B1 Ga3 Sb4 (R3m) was studied in DFT-LDA, where its N(E) within ~0.2 eV of EF equals 0.038 states/eV per atom.
Within r2SCAN meta-GGA, As3 In6 P2 Sb1 (P31m) is found to have a mean atomic volume of 28.5 Å³/atom.
Within MS2, Ba1 Ca1 O6 Sn2 (P4/mmm) (lattice fixed to that of CaPbSn2O6) is found to have a conduction-band effective mass of 0.22 m₀.
Within GGA-PBE, Fe7Zn5C3 (Pmma) is found to have a net spin moment of 0.52 Bohr magnetons per atom.
Within GGA-PBE, Li4 Mg2 Pb1 Sn1 (R-3m) (uniaxial strain ∥ [0001]: +3%, transverse dimensions constant) is found to have a N(E) within ~0.2 eV of EF of 0.241 states/eV per atom, an energy difference ΔE with respect to the unstrained lattice of 4.165 meV atom⁻¹ and a tension-positive uniaxial stress of 2.339 GPa.
In experiments on CdTe (phase not stated), the band gap is 1.5 eV (unstressed). Within WC, NaCl-type cadmium(II) telluride is found to have a calculated Eg of 0.00 eV.
Within rSCAN, rhombohedral perovskite rubidium germanium triiodide (+3% (10-10) biaxial strain, out-of-plane dimension fixed) is found to have an average in-plane stress (tensile positive) of 0.385 GPa.
Within GGA-PBEsol, As1 Ca3 P1 (Pmm2) is found to have a mean atomic volume of 31.5 Å³/atom.
Ag1 Br6 Cr1 K2 (Fm-3m) was studied in PET-OMat-S (machine-learned potential), where its ΔHf equals -1.19 eV/atom.
Within DFT-LDA, NiAs-type TiTe (P63/mmc) is found to have a N(E) within ~0.2 eV of EF of 0.742 states/eV per atom.
As measured, As2 Co2 K1 (I4/mmm) has a band gap of 0 eV (a metal, no gap). As2 Co2 K1 (I4/mmm) was studied in r2SCAN meta-GGA, where its calculated Eg equals 0.00 eV.
As measured, KBr (Fm-3m) has a static permittivity of 4.78 (bulk). Within GGA-PBEsol, rock-salt KBr (Fm-3m) is found to have a static εr of 5.2.
Mo3 Se2 Te6 W1 (Cm) was studied in SevenNet-l3i5 (machine-learned potential) (remark: doubtful: it includes the strain energy of another functional's geometry), where its ΔHf equals -0.33 eV/atom.
Al2 C2 Hf3 Ti1 (P-6m2) was studied in r2SCAN+rVV10 (remark: doubtful: it includes the strain energy of another functional's geometry), where its configurational energy (P3m1 ordering taken as zero) equals 0.046 meV atom⁻¹.
Be2 Co1 Hf1 (Fm-3m) was studied in r2SCAN+rVV10 (remark: doubtful: it includes the strain energy of another functional's geometry), where its ΔHf equals -0.12 eV/atom.
Within PBE+D3, Al1 As1 In3 P3 (Aem2) (+1% uniaxial strain parallel to [010]) is found to have a calculated Eg of 0.96 eV.